## neodymium hexaboride (Pm-3m)
PBE0 results
remark: 4f levels left out
theoretical band gap: 0.00 eV

## indium fluoride (R-3c), structure from r2SCAN relaxation
r²SCANh results
theoretical band gap: 6.18 eV
observed: band gap = 8.2 eV

## aluminum oxychloride (Pmmn)
B3LYP results
remark: it relaxed far from the starting structure
theoretical band gap: 7.46 eV

## zinc-blende boron phosphide (F-43m), structure from r2SCAN relaxation
CAM-B3LYP results
theoretical band gap: 4.90 eV
observed: band gap = 2.0 eV (300 K)

## cadmium tetraphosphide (P2_1/c)
rev-vdW-DF2 results
theoretical band gap: 0.32 eV
observed: band gap = 0.91 eV

## Y2Mo4O15 (P2_1/c)
DFT-PBE results
theoretical band gap: 3.34 eV
observed: optical gap = 3.5 eV (roughly, from a Tauc plot for an indirect gap, at an unstated temperature, by diffuse reflectance, on a powder)

## orthorhombic dysprosium orthoferrite
DFT-HSE06 results
remark: 4f levels left out
theoretical band gap: 3.64 eV
observed: DyFeO3 (Pnma): band gap = 2.1 eV (nanostructure)

## tetragonal silver gallium sulfide, structure from r2SCAN relaxation
G0W0@r²SCAN results
theoretical band gap: 2.42 eV
observed: band gap = 2.62 eV (298 K)

## Magnéli phase V5O9 (P-1), on the r2SCAN+U structure
DFT-HSE06 results
theoretical band gap: 0.84 eV
observed: band gap = 0.2 eV

## BaHo2ZnO5 (Pnma)
r²SCAN0 results
remark: 4f levels left out
theoretical band gap: 5.80 eV

## trigonal cesium antimony chloride (P321)
vdW-DF-cx results
theoretical band gap: 2.27 eV
observed: optical gap = 2.86 eV (single crystal, 295 K, UV-vis absorption edge)

## BaFeSi4O10 (P4/ncc)
DFT-PBE results
theoretical band gap: 1.24 eV

## hexaindium heptasulfide (P2_1/m)
DFT-PBE results
theoretical band gap: 0.35 eV
observed: band gap = 0.93 eV (optical band-edge spectroscopy)

## Cs2CdSn3Se8 (P2_12_12_1)
B3LYP results
remark: it relaxed far from the starting structure
theoretical band gap: 2.63 eV
observed: band gap = 2.16 eV (orthorhombic)

## cubic perovskite cesium calcium chloride, structure relaxed with r2SCAN+rVV10
mTASK results
theoretical band gap: 8.18 eV

## cubic gallium phosphide, structure from r2SCAN relaxation
QSGW results
theoretical band gap: 2.69 eV
observed: band gap = 2.3 eV (zincblende, 300 K)

## dimorphite (tetraarsenic trisulfide)
r²SCANh results
theoretical band gap: 2.97 eV

## CsInTe2 (C2/c)
PBE0 results
theoretical band gap: 2.91 eV
observed: CsInTe2 (I4/mcm): band gap = 2.16 eV

## aluminum bromide (P2_1/c)
rVV10 results
theoretical band gap: 3.45 eV

## lead sesquioxide (P2_1/c)
HSE06+D3 results
theoretical band gap: 2.13 eV

## potassium nonahydridorhenate (P-62m)
HSEsol results
theoretical band gap: 6.34 eV

## magnesium antimonide (P-3m1), structure relaxed with r2SCAN+rVV10
DD-RSH-CAM results
remark: without spin–orbit coupling, which may invert its bands
theoretical band gap: 0.62 eV
observed: band gap = 0.82 eV (α, 298 K)

## Ba2BiInSe5 (Cmc21)
LAK results
theoretical band gap: 1.68 eV
observed: band gap = 1.4 eV

## calcium magnesium silicide (Pnma)
PBE0 results
theoretical band gap: 0.87 eV
observed: band gap = 0.26 eV (photoemission)

## PbCu2O2 (C2/c), on the r2SCAN structure
DD-r²SCANH with spin-orbit coupling results
theoretical band gap: 1.53 eV
observed: band gap = 1.7 eV (powder, optical measurement)

## Ga2SnGeS6 (Fdd2)
HSE06+D3 results
remark: D3 may have made this false; it relaxed far from the starting structure
theoretical band gap: 2.40 eV

## CeRhAs (Pnma)
PBE0 results
theoretical band gap: 0.00 eV

## Cs3Bi2I6Cl3 (P-3m1), structure relaxed with r2SCAN+rVV10
r²SCAN with spin-orbit coupling results
theoretical band gap: 1.57 eV
observed: band gap = 2.07 eV

## KVO3 (Pbcm)
r²SCAN+rVV10 results
theoretical band gap: 3.41 eV
observed: band gap = 3.1 eV (powder, 295 K, diffuse reflectance)

## SrFe2As2 (I4/mmm)
DFT-HSE06 results
theoretical band gap: 0.42 eV

## Li2In2GeSe6 (Cc), structure relaxed with r2SCAN+rVV10
r²SCANh results
theoretical band gap: 2.20 eV
observed: band gap = 2.3 eV (powder)

## Na2ZnSn2S6 (Fdd2), structure relaxed with r2SCAN+rVV10
PBEsol-1/2 results
theoretical band gap: 2.58 eV
observed: band gap = 2.71 eV (orthorhombic)